compound  space group  method  remark  formation energy [eV atom⁻¹]  measured
BeCd2MgSSe3  Pm, monoclinic  HSE  -  -0.88  -
AlAsO4  F-43m  GGA-PBEsol  -  -1.88  AlAsO4 (P3121): formation enthalpy = -1431.1 kJ/mol (298.15 K)
V2CrFe  Fm-3m  GGA-PBEsol  -  -0.20  -
AgSnBr3  P1  GGA-PBEsol  -  -0.67  -
SnInAu2Sb2  R3m, rhombohedral  rev-vdW-DF2  -  -0.01  -
GaIn3As3Sb  Pmm2, orthorhombic  r2SCAN+D4  doubtful: it includes the strain energy of another functional's geometry  -0.31  -
KLiSSe4  I-4, tetragonal  r²SCAN  -  -0.37  -
MoZr2B6  P6/mmm, hexagonal  r²SCAN  -  -0.79  -
Mg2Si  Fm-3m  vdW-DF-C09  -  -0.16  formation enthalpy = -67 kJ/mol
Cu2MgCl4  P-42m  r²SCAN  -  -1.20  -
La3AuIn2  P4/mmm  vdW-DF2  -  -0.62  -
CuAg  P4/nmm, tetragonal  PET-OMAD-S (machine-learned potential)  -  0.06  -
AgRbCl2  P4/nmm, tetragonal  MS-B86bl  -  -1.14  -
SnZn2Pt2  P-3m1, trigonal  HSE  doubtful: it includes the strain energy of another functional's geometry  -0.51  -
K2AlF5  P4/mmm  GGA-PBEsol  -  -3.26  -
copper indium selenide (CuInSe2)  R3m, rhombohedral  LDA  -  -0.36  CuInSe2 (I-42d): formation enthalpy = -200 kJ/mol
Cu4AgLi5  Cmmm, orthorhombic  MS-B86bl  -  -0.04  -
GaZnCaSr  F-43m, cubic  SevenNet-0 (machine-learned potential)  -  -0.30  -
ZrS2  P21/c  GGA-PBEsol  -  -1.58  ZrS2 (trigonal, P-3m1): formation enthalpy = -569 kJ/mol, or -1.97 eV/atom
AuLa2Si3  P-6m2, hexagonal  HSE  doubtful: it includes the strain energy of another functional's geometry  -0.82  -
CdLiPO4  I-4, tetragonal  WC  -  -2.03  -
In3TePS  P3m1  SevenNet-l3i5 (machine-learned potential)  -  -0.28  -
Ti2Si  P-62m  MS1  -  -0.63  -
lanthanum sesquiselenide (La2Se3)  Fddd, orthorhombic  r2SCAN+D3(BJ)  -  -2.25  La2Se3 (cubic, I-43d): formation enthalpy = -933 kJ/mol (298 K)